Simulation summary

Within DFT (PBEsol), hafnium incorporated on the zirconium sublattice in monoclinic CN2Nb2Zr in C2/m (substituted fraction x = 1/5) is found to have an energy of substitution of -0.14 eV.
orthorhombic AsNb2P(010) in Imm2 (6.8 Å thick film) was studied in DFT (PBE) (remark: doubtful: it includes the strain energy of another functional's geometry), where its surface energy σ equals 2.39 J m-2.
rhombohedral gallium aluminum oxide GaAlO3 in R32 was studied in hybrid DFT (HSE06), where its calculated largest energy gap near the Fermi level equals 5.565 eV and its calculated ε(lowest unoccupied) − ε(highest occupied) equals 5.565 eV. Measurements on GaAlO3 (alloy, R-3c) find a band gap of 6.45 eV (film, XPS energy-loss onset).
Within DFT (PBEsol), monoclinic scandium indium oxide ScInO3(100) in C2/m (11.5 Å thick film) is found to have a calculated smallest direct gap of 2.490 eV.
orthorhombic TiTaCoAl3 intermetallic in Amm2 was studied in MACE-MPA-0 (machine-learned potential), where its bulk modulus equals 148 GPa.
A neutral interstitial hydrogen atom in hexagonal Br2ClTl3 in P-6m2 (biaxially strained by -2.4% in the (0001) plane (ordered-cell indices), supercell of 24 atoms) was studied in DFT (PBE), where its largest displacement of a host atom equals 0.302 angstrom.
Within DFT (PBEsol), rhombohedral AlAsGa4P4 in R3m is found to have a lattice parameter a of 3.881 angstrom, a cell parameter along the c axis of 47.52 angstrom, a density ρ of 4.057 g/cm^3, a mean NN distance of 2.365 angstrom and a minimum distance between any two atoms of 2.355 angstrom.
monoclinic BiSbTe3 in P2/m was studied in PET-OMat-S+D3(BJ) (machine-learned potential), where its volume equals 33.0 Å3/atom.